Simulation summary

| compound | space group | system | expt. | functional | remark | result |
|---|---|---|---|---|---|---|
| GaSiZr6 | Pm-3, cubic | - | - | DFT-PBEsol | doubtful | total EPC strength λ 0.971; mean free path of electrons at 300 K 1.298 nm |
| Ti2LiAl3 | Cmmm | on the lattice of Ti2ZnAl3 | - | DFT-r2SCAN | - | total EPC strength λ 0.193; mean free path of electrons at 300 K 10.01 nm |
| MgScAg2 | Fm-3m | on the lattice of MgScCu2 | - | DFT-r2SCAN | - | total EPC strength λ 0.269; mean free path of electrons at 300 K 10.15 nm |
| B4Ti3Zn | Pmmm, orthorhombic | - | - | DFT-r2SCAN | - | total EPC strength λ 0.154; mean free path of electrons at 300 K 17.03 nm |
| AlRu3Ta2 | Cmmm, orthorhombic | - | - | DFT-r2SCAN | - | total EPC strength λ 0.949; mean free path of electrons at 300 K 2.312 nm |
| Mo3RhTi4 | Pmmm, orthorhombic | - | - | DFT-r2SCAN | - | total EPC strength λ 1.004; mean free path of electrons at 300 K 2.527 nm |
| CuPt2 | C2/c, monoclinic | - | - | DFT-r2SCAN | - | total EPC strength λ 0.461; mean free path of electrons at 300 K 5.051 nm |
| Ta2TiMoP4 | Pmm2 | - | - | DFT-r2SCAN | doubtful | total EPC strength λ 0.115; mean free path of electrons at 300 K 17.32 nm |
| CaSnZn | F-43m, cubic | - | - | DFT-r2SCAN | doubtful | total EPC strength λ 0.111; mean free path of electrons at 300 K 21.92 nm |
| LiPPd | F-43m, cubic | in the unit cell of CuPdP | - | DFT-PBEsol | - | total EPC strength λ 0.666; mean free path of electrons at 300 K 5.210 nm |
| MoPd | Pmma, orthorhombic | - | - | DFT-r2SCAN | - | total EPC strength λ 0.506; mean free path of electrons at 300 K 4.727 nm |
| ZrNbVN3 | Cm | on the lattice of TaNbVN3 | - | DFT-r2SCAN | - | total EPC strength λ 0.309; mean free path of electrons at 300 K 4.910 nm |
| LaPtRhY | Amm2, orthorhombic | - | - | DFT-r2SCAN | - | total EPC strength λ 0.311; mean free path of electrons at 300 K 8.408 nm |
| Ga2LiRh | Fm-3m, cubic | - | electron–phonon coupling constant = 0.52 (polycrystal, by McMillan's formula, inverted McMillan formula from Tc and the Debye temperature) | DFT-PBEsol | doubtful: two programs disagree under PBEsol | total EPC strength λ 0.742 |
| Nb3W | Fm-3m, cubic | - | - | DFT-r2SCAN | - | total EPC strength λ 0.788; mean free path of electrons at 300 K 5.080 nm |
| GeW7 | Pm-3, cubic | in the unit cell of V7Ge | - | DFT-r2SCAN | - | total EPC strength λ 0.500; mean free path of electrons at 300 K 6.331 nm |
| CS2Sc4 | Cmmm, orthorhombic | in the unit cell of Y4CS2 | - | DFT-PBEsol | - | total EPC strength λ 0.398; mean free path of electrons at 300 K 3.233 nm |
| P4W | C2/c, monoclinic | - | - | DFT-PBEsol | doubtful | total EPC strength λ 0.108; mean free path of electrons at 300 K 28.36 nm |
| Si4TaTi3 | Pm, monoclinic | - | - | DFT-r2SCAN | - | total EPC strength λ 0.379; mean free path of electrons at 300 K 5.892 nm |
| MoRu2 | C2/c, monoclinic | - | - | DFT-PBEsol | - | total EPC strength λ 0.592; mean free path of electrons at 300 K 4.771 nm |
| CaGaSiY | Amm2, orthorhombic | - | - | DFT-r2SCAN | - | total EPC strength λ 0.432; mean free path of electrons at 300 K 4.506 nm |
| L12 Pt3Zr | - | - | - | DFT-r2SCAN | - | total EPC strength λ 0.066; mean free path of electrons at 300 K 93.35 nm |
| VNbP2 | Pmc21 | - | - | DFT-r2SCAN | - | total EPC strength λ 0.408; mean free path of electrons at 300 K 3.500 nm |
| VIr | Cmcm | - | - | DFT-PBEsol | doubtful | total EPC strength λ 0.352; mean free path of electrons at 300 K 8.340 nm |